Crystal  Symmetry  Case  Theory  Remark  Calculated min. direct gap [eV]  measured
Mg3PAs  No. 67  -  HSE06@PBE  -  1.321  -
GaN  -  +0.8% biaxial strain in the (10-10) plane  GW (G0W0 from PBEsol)  -  2.692  unstrained GaN (wurtzite, P63mc): band gap = 3.42 eV
KGaF4  I-4m2  -  PBE+SOC  -  5.126  -
Ge5Si9  No. 160  +1.5% biaxial strain in the (10-10) plane  GGA-PBE  -  0.694  -
Y2PF3  No. 65  at 4 GPa  HSE06@PBE  -  1.898  -
ordered W0.75Mo0.25SeTe  No. 156  -  rev-vdW-DF2  -  0.635  -
KLaZr2O6  No. 38  -  SCAN  -  4.045  -
ordered Sn0.5Ge0.5Si2N4  No. 6  -2.4% uniaxial strain along [100]  GFN1-xTB (tight binding)  -  2.017  -
ZnSe  -  on the lattice of ZnS  GW (G0W0 from PBE)  -  3.159  unstrained ZnSe (wurtzite, P63mc): band gap = 2.8 eV
ordered Mg0.25Zn0.75O  No. 156  at 3 GPa  GGA-PBEsol  -  1.002  Mg0.25Zn0.75O (alloy, P63mc): band gap = 3.83 eV (film, optical absorption)
HfGeSi2O8  No. 44  at 10 GPa  HSE06@PBE  -  4.935  -
ScAlO3  R3c  -  LDA  -  4.695  -
Ga7P6As  Imm2  -1% uniaxial strain along [100]  GGA-PBE  -  1.257  -
ordered W0.25Mo0.75S2  No. 25  -  GFN1-xTB (tight binding)  doubtful: it relaxed to a cell whose proportions differ from the given one's by over 8%  1.248  -
ordered Sn0.5Si0.5O2  No. 65  +1.5% biaxial strain in the (001) plane  GGA-PBEsol  -  1.839  -
ordered CdS0.5Se0.5  No. 115  +3.6% shear strain between [100] and [001]  GGA-PBEsol  -  0.631  -
Ti2Si3C5  No. 160  +2.4% biaxial strain in the (0001) plane  r²SCAN  -  1.429  -
MgSnSi2O7  No. 5  on the lattice of CdSnSi2O7  PBE0  -  5.389  -
ordered AlP0.25As0.75  No. 160  -  HSE  -  2.905  -
SiO2  No. 180  -  PBE0@PBE  -  8.333  SiO2 (P42/mnm): optical gap = 8.75 eV (single crystal, 290 K, optical absorption threshold)
Mg2PCl  R3m  -  PBEsol+D3(BJ)  -  0.234  -
GeSiN2O  P21  -3% biaxial strain in the (100) plane  GGA-PBEsol  -  4.000  -
Sb2Sc2Se3Te3  Pm  -  PBE+D3(BJ)  -  0.514  -
cubic WO3  -  -  GGA-PBE  -  1.692  WO3 (P21/c): smallest direct gap = 3.5 eV (direct optical gap, photoelectrochemical)